* tetragonal YInAlN₃ (No. 107): PBEsol density 6.273 g/cm³, mean distance to the nearest neighbour 2.089 Å, lattice constant a 3.295 Å, lattice constant c 13.29 Å, mean distance from the In site to its first shell of neighbours 2.119 Å
* Y4Co9Si5 (R-3m): PBE lattice constant a 5.187 Å, lattice constant c 32.83 Å
* SnSiO4 (P2): SevenNet-l3i5+D3(BJ) (machine-learned potential) energy of formation -2.07 eV per atom
* monoclinic W₂Sn₂SSe₇ (No. 6): PBE+SOC density of states within about 0.4 eV of the Fermi level 0.223 states/eV per atom
* cubic WO₃ (No. 221), -2.4% [111] uniaxial strain: PBE lattice constant a 3.820 Å, density 6.912 g/cm³, mean distance to the nearest neighbour 1.910 Å, shortest distance from W to its first shell of neighbours 1.910 Å, longest distance from W to its first shell of neighbours 1.910 Å, mean transverse strain 0.885 % [lab value: unstrained WO3 (P21/c): density = 7.16 g/cm³ (specific gravity); unstrained WO3 (Pm-3m): a = 3.772 Å (powder)]
* rhombohedral HgZnSe₂ (No. 160): LDA lowest optical phonon at the zone centre (negative if imaginary) 30.65 cm⁻¹
* trigonal HfW₅CN₅ (No. 156): MACE-MPA-0 (machine-learned potential) elastic constant C44 172.8 GPa, Poisson's ratio (Hill average) 0.315, longitudinal speed of sound in a polycrystal 6.347 km/s, transverse speed of sound in a polycrystal 3.297 km/s, elastic Debye temperature 503.3 K
* rhombohedral Co₄GeSi₃ (No. 146), uniaxial [112̄0] strain of +2%, laterally clamped: PBEsol energy relative to the unstrained cell 4.729 meV/atom, uniaxial stress, positive in tension 7.047 GPa
* trigonal Te (No. 154), biaxial ε_∥ = -1.6%, (0001) plane: r2SCAN+D3(BJ) energy relative to the unstrained cell 1.575 meV/atom, mean in-plane stress, positive in tension -0.462 GPa
* rhombohedral Ge₅SiN₈ (No. 166), biaxial ε_∥ = +0.75%, (112̄0) plane: HSE06@PBE theoretical band gap 3.13 eV
* α-GeTe: PBEsol bulk modulus 45 GPa [lab value: bulk modulus = 49.9 GPa]
* Pb2ZrSnO6 (I4mm): PBEsol volume 14.1 Å³ per atom
* cubic FeTe (No. 225): rSCAN (remark: not the ground state; doubtful: it includes the strain energy of another functional's geometry) energy of formation 0.38 eV per atom
* rhombohedral BaHfH₆ (No. 166): PW91 density of states within about 0.2 eV of the Fermi level 0.077 states/eV per atom
* cubic GaAs: PBEsol+D3(BJ) energy of formation -0.27 eV per atom [lab value: formation enthalpy = -71 kJ/mol (298 K)]
* trigonal GeHfCSn (No. 156): PBEsol density 8.252 g/cm³, mean distance to the nearest neighbour 2.251 Å, lattice constant a 3.390 Å, lattice constant c 7.721 Å, mean distance from the Hf site to its first shell of neighbours 2.103 Å